Computed values

MACE-MPA-0 (machine-learned potential) gives LaInS₂ (P6₃/mmc, hexagonal) (remark: without LO-TO splitting) a highest phonon wavenumber at q = 0 (without LO–TO splitting) of 258 cm-1.
rVV10 gives ZrHf₂S₂Se₄ (P3̄m1, trigonal) (remark: without LO-TO splitting) a highest phonon wavenumber at q = 0 (without LO–TO splitting) of 294 cm-1.
r²SCAN+D3(BJ)-ATM gives RbLiZrF₆ (P312, trigonal) (remark: without LO-TO splitting) a highest phonon wavenumber at q = 0 (without LO–TO splitting) of 579 cm-1.
SevenNet-l3i5+D3(BJ) (machine-learned potential) gives nitrogen dioxide (P1̄, triclinic) (at 2 gigapascals) (remark: without LO-TO splitting) a highest phonon wavenumber at q = 0 (without LO–TO splitting) of 1836 cm-1. As measured, NO2 (Im-3) at ambient pressure has a highest zone-centre phonon of 1724 cm⁻¹ (Raman).
PBEsol predicts that In4GaAs4Sb (R3m) (remark: without LO-TO splitting) has a highest phonon wavenumber at q = 0 (without LO–TO splitting) of 244 cm-1.
GFN1-xTB (tight binding) predicts that Pd₇Zn (I4/mmm, tetragonal) (remark: without LO-TO splitting) has a highest phonon wavenumber at q = 0 (without LO–TO splitting) of 179 cm-1.
HISS predicts that La₂NiZn (Amm2, orthorhombic) (remark: without LO-TO splitting) has a highest phonon wavenumber at q = 0 (without LO–TO splitting) of 183 cm-1.
BEEF-vdW gives NiSi (Pmmn) (remark: without LO-TO splitting) a highest phonon wavenumber at q = 0 (without LO–TO splitting) of 402 cm-1. Experiment gives NiSi (Pnma) a highest zone-centre phonon of 398 cm⁻¹ (film, Raman scattering at room temperature).
PBEsol gives NaRbBi₂Se₄ (C2, monoclinic) (remark: without LO-TO splitting) a highest phonon wavenumber at q = 0 (without LO–TO splitting) of 169 cm-1.
r2SCAN gives In₂GaP₃ (I4̄m2, tetragonal) (at 1 gigapascals) (remark: without LO-TO splitting) a highest phonon wavenumber at q = 0 (without LO–TO splitting) of 355 cm-1.
CHGNet 0.3.0 (machine-learned potential) gives Ti₃Co₂Ir₃ (P6̄2m, hexagonal) (remark: without LO-TO splitting) a highest phonon wavenumber at q = 0 (without LO–TO splitting) of 235 cm-1.
MACE-MPA-0 (machine-learned potential) gives Li₃AgCl₄ (I4̄2m, tetragonal) (remark: without LO-TO splitting) a highest phonon wavenumber at q = 0 (without LO–TO splitting) of 335 cm-1.
r2SCAN predicts that KBiSn₂O₆ (P4mm, tetragonal) (remark: without LO-TO splitting) has a highest phonon wavenumber at q = 0 (without LO–TO splitting) of 758 cm-1.
PET-OMAD-S (machine-learned potential) gives Rb₂TaSI₅ (I4mm, tetragonal) (keeping the Rb₂TaSBr₅ lattice) (remark: without LO-TO splitting) a highest phonon wavenumber at q = 0 (without LO–TO splitting) of 472 cm-1.
r2SCAN gives In2NP (P3m1) (at 1.5 GPa) (remark: without LO-TO splitting) a highest phonon wavenumber at q = 0 (without LO–TO splitting) of 548 cm-1.
HSE06 predicts that Ga₂SbB₂P₅ (Cm, monoclinic) (remark: without LO-TO splitting) has a highest phonon wavenumber at q = 0 (without LO–TO splitting) of 765 cm-1.
PET-OMat-S (machine-learned potential) gives Fe₂CoGe (P4/mmm, tetragonal) ((100) plane strained biaxially by -0.5%) (remark: without LO-TO splitting) a highest phonon wavenumber at q = 0 (without LO–TO splitting) of 281 cm-1.
MACE-MPA-0 (machine-learned potential) gives RhCu₂Al (I4/mmm, tetragonal) (remark: without LO-TO splitting) a highest phonon wavenumber at q = 0 (without LO–TO splitting) of 281 cm-1.
PBEsol predicts that MgZn4S3Te2 (Imm2) (on the lattice of CdZn4S3Te2) (remark: without LO-TO splitting) has a highest phonon wavenumber at q = 0 (without LO–TO splitting) of 345 cm-1.
HSE06 predicts that B₄PAsSb₂ (Pmm2, orthorhombic) (at 4 gigapascals) (remark: without LO-TO splitting) has a highest phonon wavenumber at q = 0 (without LO–TO splitting) of 747 cm-1.
r2SCAN predicts that Cu₂InGaS₄ (I4̄, tetragonal) (-0.75% uniaxial deformation along [110]) (remark: without LO-TO splitting) has a highest phonon wavenumber at q = 0 (without LO–TO splitting) of 343 cm-1.
r2SCAN predicts that In4Al2AsPSb4 (C2) (at 3 GPa) (remark: without LO-TO splitting) has a highest phonon wavenumber at q = 0 (without LO–TO splitting) of 365 cm-1.
PBEsol gives Mn3Mo (Immm) (remark: without LO-TO splitting) a highest phonon wavenumber at q = 0 (without LO–TO splitting) of 295 cm-1.
PBEsol predicts that Li₅PS (P4/mmm, tetragonal) (remark: without LO-TO splitting) has a highest phonon wavenumber at q = 0 (without LO–TO splitting) of 484 cm-1.
PBEsol gives barium hexafluorosilicate (Fm3̄m, cubic) (remark: without LO-TO splitting) a highest phonon wavenumber at q = 0 (without LO–TO splitting) of 699 cm-1.
r2SCAN predicts that aluminum nitride (F4̄3m, cubic) ((001) plane strained biaxially by +1.5%) (remark: without LO-TO splitting) has a highest phonon wavenumber at q = 0 (without LO–TO splitting) of 660 cm-1. Experiment gives AlN (F-43m) a highest zone-centre phonon of 646 cm⁻¹ (film, infrared spectroscopic ellipsometry).
MACE-MPA-0+D3(BJ) (machine-learned potential) gives Mg₂Ga₂O₅ (R3m, rhombohedral) (remark: without LO-TO splitting) a highest phonon wavenumber at q = 0 (without LO–TO splitting) of 641 cm-1.
PET-OMAD-S (machine-learned potential) predicts that ZrGeO4 (I41/a) (-0.8% biaxial strain in the (100) plane) (remark: without LO-TO splitting) has a highest phonon wavenumber at q = 0 (without LO–TO splitting) of 769 cm-1. As measured, unstrained ZrGeO4 (I41/a) has a highest zone-centre phonon of 802 cm⁻¹ (powder, Raman spectroscopy).
r2SCAN predicts that BaSrAs₂ (P6̄m2, hexagonal) (remark: without LO-TO splitting) has a highest phonon wavenumber at q = 0 (without LO–TO splitting) of 204 cm-1.
PET-OMat-S+D3(BJ) (machine-learned potential) predicts that RuAsP (Pmn21) (remark: without LO-TO splitting) has a highest phonon wavenumber at q = 0 (without LO–TO splitting) of 463 cm-1.
HSE06 predicts that AgCuIn₂Te₄ (I4̄, tetragonal) (remark: without LO-TO splitting) has a highest phonon wavenumber at q = 0 (without LO–TO splitting) of 172 cm-1.
SevenNet-0 (machine-learned potential) gives MnGaSi (I4/mmm, tetragonal) ((001) plane strained biaxially by -1%) (remark: doubtful: it relaxed to a cell whose proportions differ from the given one's by over 8%; without LO-TO splitting) a highest phonon wavenumber at q = 0 (without LO–TO splitting) of 320 cm-1.